We ran DFT-r2SCAN on Hf2ReGa [P4/mmm] and found that its volume per atom is 18 Å³/atom. We ran DFT-r2SCAN on HgMg2 [Pnma, #62] and found that its volume per atom is 21 Å³/atom. As measured, HgMg2 (Pnma) has a volume of 21.05 Å³/atom (diffraction). When Br4Cs2Mg [Pnma, #62] is calculated with DFT-r2SCAN, the volume per atom is 40 Å³/atom. When CdEu3O [Pm-3m, #221] is calculated with DFT-r2SCAN, the volume per atom is 26 Å³/atom. When Al2Cd5Te8 [I-4m2, #119] is calculated with r²SCAN+rVV10, the volume per atom is 33 Å³/atom. We ran r²SCAN+U on Sr5Cr3O12F [P63] and found that its volume per atom is 15 Å³/atom. When AgBiF6Rb2 [Fm-3m, #225] is calculated with optB86b-vdW, the volume per atom is 20 Å³/atom. We ran DFT-r2SCAN on Cu4NaS4 [P-3m1, #164] and found that its volume per atom is 17 Å³/atom. We ran DFT-HSE06 on MgZn2Te3 [Cc] and found that its volume per atom is 31 Å³/atom. When Cu8Ge4Mg4SbTe15 [Cm, #8] is calculated with HSEsol, the volume per atom is 28 Å³/atom. We ran DFT-r2SCAN on CuIn [Pnma, #62] and found that its volume per atom is 17 Å³/atom. We ran r²SCAN+rVV10 on Ba2LaNbO6 [C2/m, #12] and found that its volume per atom is 16 Å³/atom. In the lab, it shows a volume of 15.61 Å³/atom (300 K, diffraction). We ran r²SCAN+D4 on cinnabar (mercuric sulfide) and found that its volume per atom is 24 Å³/atom. Measurements on it find a volume of 23.55 Å³/atom (diffraction). We ran HSE06+D3 on Al2SbP [I-42d] and found that its volume per atom is 24 Å³/atom. We ran DFT-r2SCAN on ErPt2Si2 [I4/mmm, #139] and found that its volume per atom is 17 Å³/atom. We ran r²SCAN+rVV10 on trirutile LiO6TaW and found that its volume per atom is 11 Å³/atom. When CuKTe2Zn [I-4m2, #119] is calculated with DFT-HSE06, the volume per atom is 28 Å³/atom. We ran DFT-r2SCAN on Cd3Sc [P63/mmc, #194] and found that its volume per atom is 21 Å³/atom. Measurements on it find a volume of 21.05 Å³/atom (diffraction). We ran DFT-PBEsol on Rh2WO6 [P42/mnm] and found that its volume per atom is 11 Å³/atom. When C5Ta4 [I4/m, #87] is calculated with DFT-r2SCAN, the volume per atom is 12 Å³/atom. We ran r²SCAN+rVV10 on Nb5In2 [I4/mmm] and found that its volume per atom is 19 Å³/atom. We ran r²SCAN+rVV10 on Cl6K4Mg [R-3c, #167] and found that its volume per atom is 27 Å³/atom. We ran r²SCAN+U on AlFeO5Ti [Cm, #8] and found that its volume per atom is 11 Å³/atom. When Ba3Mg4Sn4 [Immm, #71] is calculated with DFT-r2SCAN, the volume per atom is 31 Å³/atom.